Calculated properties

Within PBEsol, cubic ZrN (+2.4% uniaxial deformation along [001], cell otherwise fixed) is found to have a resistivity from phonons at 300 K (in the basal plane) of 11.78 μΩ cm, a resistivity from phonons at 300 K (along c) of 15.07 μΩ cm, an electron-phonon coupling constant λ of 0.744 and an electrons' mean free path at 300 K of 5.433 nm. In the lab, unstrained ZrN (Fm-3m) shows a resistivity of 20 μΩ cm (ceramic) and an electron–phonon coupling constant of 0.6266 (by McMillan's formula). In the lab, unstrained ZrN (fcc, Fm-3m) shows a resistivity of 21 μΩ cm.
Within HSE06, hexagonal BN (ε_biax = +2.4% in the (0001) plane, all other strains zero) is found to have a calculated band gap of 5.38 eV. In the lab, unstrained BN (hexagonal (α-BN), P63/mmc) shows a band gap of 6.0 eV (approximate).
Sn3BiSbSe6 (P312) was studied in HSE06, where its volume equals 29.4 Å³ per atom.
Within rev-vdW-DF2, W3VCN (#44) (ε_biax = -1.5% in the (010) plane) is found to have a density of states within about 0.2 eV of the Fermi level of 0.400 states/eV per atom.
Mo2VC (#194) was studied in SCAN+rVV10, where its magnetic moment equals 0.20 μB per atom.
Within PBEsol, Heusler VNi2Sn (Fm-3m) is found to have a volume of 13.3 Å³ per atom. Experiment gives it a volume of 13.74 Å³/atom (diffraction).
Within PET-OMAD-S (machine-learned potential), Hf2MoPd (#225) is found to have a bulk modulus of 160 GPa.
Within PBEsol, Ti3Zn2Si (#123) is found to have a formation energy of -0.36 eV per atom.